First-principles data

[PBEsol] AgInTe2 (P-4m2): formation energy per atom = -0.21 eV atom⁻¹; vs measured: AgInTe2 (I-42d): formation enthalpy = -115 kJ/mol (at 298 K, by electromotive force measurements)
[HSE06] molybdenum dinitride (#227): formation energy per atom = 0.04 eV atom⁻¹
[HSE06] Ba₂PbSnSe₃S (#6): formation energy per atom = -1.36 eV atom⁻¹
[PBEsol] ordered SnS₀.₂Se₀.₆Te₀.₂ (#107): formation energy per atom = -0.39 eV atom⁻¹
[WC] ordered PbSe₀.₆Te₀.₄ (#71): formation energy per atom = -0.51 eV atom⁻¹
[PBEsol] BaTaO₃ (#123): formation energy per atom = -3.03 eV atom⁻¹
[HSE06] Ta2RhCu (P4/mmm): formation energy per atom = -0.16 eV atom⁻¹
[r²SCAN+SOC] HfAuPtZn (#216): formation energy per atom = -0.67 eV atom⁻¹
[r2SCAN] CsRb₂Br₃ (#164): formation energy per atom = -2.09 eV atom⁻¹
[PBEsol] selenium(VI) oxide (#52): formation energy per atom = -0.37 eV atom⁻¹; vs measured: SeO3 (P-421c): formation enthalpy = -166.9 kJ/mol, or -0.4325 eV/atom (298 K)
[HSE06] Cs₃TeH (#221): formation energy per atom = -0.75 eV atom⁻¹
[r2SCAN] Cd₂Pb₂SnS₅ (#160): formation energy per atom = -0.64 eV atom⁻¹
[PBEsol] ordered Cd₀.₂₅Hg₀.₂₅Zn₀.₅S (#38): formation energy per atom = -0.61 eV atom⁻¹
[rSCAN] ordered Zr₀.₅Ti₀.₅N (#59) (remark: doubtful: it includes the strain energy of another functional's geometry): formation energy per atom = -1.94 eV atom⁻¹
[revTPSS] Li2ThGeSe2S2 (P2/m) (remark: doubtful: it includes the strain energy of another functional's geometry): formation energy per atom = -1.24 eV atom⁻¹
[MS1] stannite Cu₂CdSiTe₄: formation energy per atom = -0.16 eV atom⁻¹